Simulation summary

Formula; Space group; Case; Theory; Remark; Result; measured
MoN2F4; P-1; -0.8% uniaxial strain along [100]; HSE06; -; largest local spin magnetic moment μ_spin 1.215 μB; -
MnZnCl2; C2/m; lattice fixed to that of MnHgCl2; HSE06; doubtful: it relaxed to a cell whose proportions differ from the given one's by over 8%; largest local spin magnetic moment μ_spin 4.622 μB; -
TiMnSn2O8; Immm; -; r2SCAN+rVV10; -; largest local spin magnetic moment μ_spin 2.846 μB; -
Ba2LaRuO6; R-3; -1% uniaxial strain along [0001]; B1WC; not the ground state; largest local spin magnetic moment μ_spin 2.100 μB; unstrained Ba2LaRuO6 (P-1): ordered moment = 1.96 μB (powder, for Ru, neutron diffraction)
rhombohedral LaFeO3; R-3c; -; HSE06; -; largest local spin magnetic moment μ_spin 4.190 μB; LaFeO3 (Pnma): ordered moment = 4.6 μB (for Fe)
double perovskite Ba2ErSbO6; -; -; HSE06; -; largest local spin magnetic moment μ_spin 2.955 μB; -
AgCuAsO4; I-4; +3% shear strain between [100] and [001]; r2SCAN+D3(BJ); -; "largest local spin magnetic moment μ_spin 0.655 μB; strain-induced change in total energy 0.828 meV atom⁻¹; τ 0.672 GPa"; -
Sn2MoSiO6; R3; -; r2SCAN+rVV10; doubtful: two programs disagree under rVV10; largest local spin magnetic moment μ_spin 1.266 μB; -
NdSeF; Cmme; lattice fixed to that of NdTeF; r2SCAN; -; largest local spin magnetic moment μ_spin 2.759 μB; -
rhombohedral BiFeO3; R3c; -1% biaxial strain in the (0001) plane; LDA+U; -; largest local spin magnetic moment μ_spin 4.091 μB; unstrained BiFeO3 (R3c): ordered moment = 3.75 μB (for Fe)
NiRhF6; R-3; ε_biax = +2.4% in the (0001) plane; HSE06; -; largest local spin magnetic moment μ_spin 1.791 μB; -
RbCrS2; R3m; ε_biax = +1% in the (10-10) plane; revTPSS; -; largest local spin magnetic moment μ_spin 3.005 μB; -